Simulation summary

Task: estimate the rVV10 result for trigonal Pt₃TeS₂Se₃ (space group P3m1).
Answer: bulk modulus K 51 GPa

Task: estimate the PET-MAD-S 1.6 (machine-learned potential) result for 9R-RuBaO₃ (ε_[0001] = +0.8%, uniaxial).
Answer: mean atomic volume 13.8 A^3/atom
In experiments on unstrained RuBaO3 (R-3m), the volume is 13.78 Å³/atom (diffraction).

Q: What does MS2 give for TiNbAl (space group P63/mmc)?
A: The E_form is -0.34 eV atom⁻¹.

Q: What does HSE06+D3(BJ) give for tetragonal C₂HgN₂ (space group I4̄2d) (at 1 gigapascals)?
A: The calculated direct band gap is 6.303 eV.

Task: estimate the DFT (r2SCAN) result for tetragonal CdAu₂SiTe₄ (space group I4̄2m) (remark: without LO-TO splitting).
Answer: maximum zone-center phonon frequency (no LO-TO splitting) 330 cm⁻¹

Q: What does BEEF-vdW give for hexagonal Cu₂Sr (space group P6/mmm)?
A: The DOS near EF (about ±0.2 eV) is 0.373 states/eV per atom, the mean Fermi speed is 7.085 10⁵ m/s, the Hill shear modulus is 20.98 GPa, the modulus of elasticity (Hill average) is 53.63 GPa, the C11 is 73.89 GPa and the C12 is 32.01 GPa.

Task: estimate the DFT (r2SCAN) result for Sr2ZnCdO2Se2 (space group Cm).
Answer: lowest Γ-point phonon frequency excluding acoustic modes (imaginary reported as negative) 44.29 cm⁻¹, orientationally averaged electronic relative permittivity εr,∞ 4.662 and direction-averaged n(0) 2.159

Q: What does DFT (r2SCAN) give for InS (space group Pnnm) (+1% biaxial strain in the (100) plane)?
A: The strain-induced change in total energy is 0.941 meV atom⁻¹ and the direction-averaged in-plane stress σip (positive for tension) is 0.587 GPa.

Q: What does DFT (r2SCAN) give for orthorhombic MgSrS₄ (space group I222)?
A: The crystal density is 2.998 g/cm3, the mean nearest-neighbour distance is 2.328 Å, the cell parameter a is 5.154 Å, the cell parameter along the b axis is 6.758 Å, the c-axis length is 7.638 Å and the average distance from the S site to its first coordination shell is 2.113 Å.

Task: estimate the HISS result for Sr2Cr3As2O2 (space group I-4m2) (at 8 GPa).
Answer: mean atomic volume 15.6 A^3/atom

Q: What does PET-MAD-S 1.6 (machine-learned potential) give for FrLuSe2 (space group R-3m)?
A: The Hill shear modulus is 20.15 GPa, the modulus of elasticity (Hill average) is 50.46 GPa, the C11 is 66.46 GPa, the C12 is 17.66 GPa, the C13 is 16.72 GPa and the C33 is 69.87 GPa.

Q: What does hybrid DFT (HSE06) give for Nb2RuNiSn2 (space group I-42d)?
A: The calculated VBM–CBM gap is 0.58 eV.

Task: estimate the DFT (PBEsol) result for monoclinic Co₂MnCrTa₂ (space group C2/m).
Answer: excess enthalpy over a mechanical mixture of R3̄m Ta₂CrMn₃ and R3̄m Ta₂CrCo₃ -5.390 meV atom⁻¹, Poisson's ratio νH in the Hill approximation 0.299, longitudinal sound speed in the polycrystalline material 5.731 km/s, polycrystalline transverse sound velocity 3.069 km/s and Debye temperature from elastic constants 438.4 K

Task: estimate the DFT (r2SCAN) result for tetragonal Ru₂TiY (space group P4/mmm).
Answer: cell parameter a 3.189 Å, c-axis length 6.625 Å, crystal density 8.353 g/cm3 and mean nearest-neighbour distance 2.741 Å

Task: estimate the hybrid DFT (HSE06) result for tetragonal AlRu₂Sc₃ (space group P4/mmm).
Answer: bulk modulus K 123 GPa

Task: estimate the DFT (r2SCAN) result for YTaGa (space group P4/nmm) (on the lattice of ScTaGa).
Answer: phonon-limited basal-plane resistivity at 300 K 21.74 uOhm cm, phonon contribution to the c-axis resistivity at 300 K 78.68 uOhm cm, λep 0.355 and mean free path of electrons at 300 K 6.381 nm

Task: estimate the hybrid DFT (HSE06) result for LiVS3 (space group P1).
Answer: highest Gamma-point phonon wavenumber of the calculated cell 578.1 cm⁻¹

Q: What does HSEsol give for pilsenite (Bi₄Te₃)?
A: The mean atomic volume is 33.7 A^3/atom.
Measurements on Bi4Te3 (R-3m) find a volume of 34.22 Å³/atom (diffraction).

Q: What does r2SCAN+D4 give for MgHg4STe4 (space group I-4m2) (+1.5% biaxial strain in the (001) plane, other dimensions held)?
A: The strain-induced change in total energy is 4.193 meV atom⁻¹ and the direction-averaged in-plane stress σip (positive for tension) is 1.325 GPa.

Q: What does SG4 give for tetragonal Mg₅S₄Te (space group I4̄m2) ((001) in-plane biaxial strain of -2%)?
A: The calculated direct band gap is 1.724 eV.

Q: What does PET-MAD-S 1.6 (machine-learned potential) give for Mg2Si (space group Fm-3m) (at 1.5 GPa)?
A: The mean atomic volume is 20.6 A^3/atom.
Experiment gives Mg2Si (Fm-3m) at ambient pressure a volume of 21.34 Å³/atom (diffraction).

Q: What does hybrid DFT (HSE06) give for Pb3CdSSe3 (space group Imm2) (+1% biaxial strain in the (001) plane, other dimensions held)?
A: The calculated direct band gap is 1.617 eV.

Q: What does HSE06+D3(BJ) give for monoclinic V₂Mg₂IBr₇ (space group Cm) (remark: not the ground state)?
A: The mean atomic volume is 25.9 A^3/atom.

Task: estimate the PET-OMat-S (machine-learned potential) result for CsVTe2 (space group C2/c) (remark: without LO-TO splitting).
Answer: maximum zone-center phonon frequency (no LO-TO splitting) 270 cm⁻¹

Task: estimate the hybrid DFT (HSE06) result for tetragonal PdPt₆Ti (space group P4/mmm).
Answer: mean atomic volume 15.0 A^3/atom

Task: estimate the evGW@r2SCAN result for monoclinic ScHOSe (space group P2₁/m) (at the lattice parameters of YHOSe).
Answer: calculated direct band gap 4.548 eV

Q: What does DFT (PBEsol) give for tetragonal CuLa₂Sr (space group P4mm) (remark: without LO-TO splitting)?
A: The maximum zone-center phonon frequency (no LO-TO splitting) is 117 cm⁻¹.

Task: estimate the hybrid DFT (HSE06) result for LaInF6 (space group Fm-3m) (+2% biaxial strain in the (001) plane, other dimensions held).
Answer: calculated direct band gap 8.025 eV, strain-induced change in total energy 10.25 meV atom⁻¹ and direction-averaged in-plane stress σip (positive for tension) 3.630 GPa

Task: estimate the DFT (PBEsol) result for orthorhombic Li₄Cs₂AsSb (space group Pmm2).
Answer: lowest Γ-point phonon frequency excluding acoustic modes (imaginary reported as negative) 31.06 cm⁻¹

Q: What does DFT (PBEsol) give for NaInTe2 (space group C2)?
A: The E_form is -0.51 eV atom⁻¹.

Task: estimate the DFT (r2SCAN) result for tetragonal Sn₃NiBa (space group I4mm) ((001) in-plane biaxial strain of +1%).
Answer: DOS near EF (about ±0.2 eV) 0.376 states/eV per atom, strain-induced change in total energy 2.034 meV atom⁻¹ and direction-averaged in-plane stress σip (positive for tension) 1.145 GPa

Q: What does PET-OMat-S (machine-learned potential) give for hexagonal CdMgSSe (space group P6₃mc)?
A: The lowest Γ-point phonon frequency excluding acoustic modes (imaginary reported as negative) is 30.53 cm⁻¹.